First-principles data

formula	symmetry	system	functional	volume per atom [Å³ per atom]	experiment
Hg2PBr	R-3m	-	DFT-r2SCAN	24.3	-
BaFe2S4	I4/m	-1% uniaxial strain along [001]	MACE-MPA-0 (machine-learned potential)	20.6	-
PbBi2Te4	I-4m2	-	DFT-PBEsol	35.0	-
LaTiAl2O6	P4/mmm	-	SevenNet-l3i5 (machine-learned potential)	10.2	-
TiNbRuAl	F-43m	-	DFT-PBEsol	15.4	-
ordered Sc0.5Ga0.5N	P3m1	+1% biaxial strain in the (11-20) plane	PET-OMAD-S (machine-learned potential)	12.9	-
Hf3AlN	Cmcm	+0.75% biaxial strain in the (001) plane	PET-OMat-S (machine-learned potential)	17.0	-
monoclinic hafnia	P2_1/c	-	DFT-PBEsol	11.3	volume 11.53 Å³/atom (diffraction)
CSiO4	I4_1md	-	DFT-PBEsol	9.5	-
Ga2Al2As3Bi	Pm	+1% uniaxial strain along [100]	DFT-PBE	26.1	-
MnFeNi6	P4/mmm	-	DFT-PBE	11.3	-
InAs	Immm	-	PBE+rVV10L	23.4	InAs (F-43m): volume 27.79 Å³/atom (diffraction)
In2Al4NSb5	P3m1	at 3 GPa	DFT (LDA)	25.8	-
NbReSTe3	P3m1	-	r2SCAN+rVV10	24.3	-
NiAs-type barium monoxide	-	+1% biaxial strain in the (0001) plane	rigid-ion Morse (force field)	21.2	-
HfNbSnO6	Imm2	-	DFT-PBE	11.0	-